formula; space group; system; measured; functional; remark; result
ordered Sc0.8In0.2N; I4/mmm, no. 139; (110) slab, 9.1-Å-thick slab; -; PET-OMat-S (machine-learned potential); -; surface energy σ 1.01 J m-2
ordered Si0.5Sn0.5; P63/mmc, no. 194; (0001) slab, 13.8 Å slab, dangling bonds saturated with H; -; TPSS; -; electron affinity (EA) 4.07 eV
1T-SnS2; -; isolated sheet, thickness of 4 layers; SnS2 (P-3m1): ionisation energy = 6.44 eV (single crystal, 300 K, slight surface contamination, possible band bending, XPS); PBE0@PBE; -; ionisation energy 7.56 eV
C3Si3N8; Pm, no. 6; neutral silicon antisite on the carbon site (site 1 of 3), cell size N_atoms = 42; -; LAK; -; "computed widest gap in the density of states around EF 3.055 eV; computed highest occupied to lowest unoccupied eigenvalue gap 3.055 eV"
fluorite SrF2; -; -; volume = 15.54 Å³/atom (diffraction); PBE; -; volume 16.8 Å³/atom
PtSnS2Se2; Pm, no. 6; -; -; r²SCAN+rVV10; -; avg. interlayer spacing 5.688 Å
Li16TaNbP8O; R3; -; -; HSE06; -; "computed widest gap in the density of states around EF 2.444 eV; computed highest occupied to lowest unoccupied eigenvalue gap 2.444 eV"
LaSO; Cmce, no. 64; (110) slab, 5.4-Å-thick slab; -; r²SCAN; -; "mean nearest-neighbour distance 2.155 Å; film thickness (nucleus to nucleus) 4.507 Å; shortest nearest-neighbor distance 2.110 Å"
SnInAg; Amm2, no. 38; (010) slab, 3.5-Å-thick slab; -; r²SCAN; -; DOS within ~0.2 eV of EF 0.590 states/eV per atom
VSSe; P63mc, no. 186; isolated sheet, thickness of 2 layers; -; PBE+D3(BJ); doubtful; WF 5.85 eV
ordered Ge0.25Si1.75C; P3m1, no. 156; -; -; PBE; -; DOS within ~0.4 eV of EF 0.192 states/eV per atom
CdCl2; R-3m, no. 166; isolated sheet, thickness of 4 layers; -; r²SCAN+D3(BJ); -; electron affinity (EA) 4.13 eV
PbF4; I4/mmm; sheet, 3 layers; -; LDA; -; conduction-band effective mass 0.75 m_e
ordered YSc0.5Al0.5N2; R3m, no. 160; neutral scandium monovacancy (site 2 of 2), 48-atom cell, chemical potentials of the pure elements; -; PBE; -; formation energy E_f 8.70 eV
K2Sb2HfS6; P-3; (10-10) surface, 11.7 Å film; -; PBEsol; -; surface energy σ 0.38 J m-2
Sc2GaSbSeTe5; Pm, no. 6; -; -; SevenNet-0 (machine-learned potential); -; "isotropic shear modulus μ (Hill approximation) 6.18 GPa; aggregate Young's modulus Y (VRH) 15.20 GPa; maximum phonon frequency at Γ (simulation cell) 199.6 cm⁻¹; VRH Poisson's ratio 0.229; aggregate compressional wave velocity VP 1.843 km s⁻¹; transverse sound velocity vt of the polycrystalline aggregate 1.093 km s⁻¹"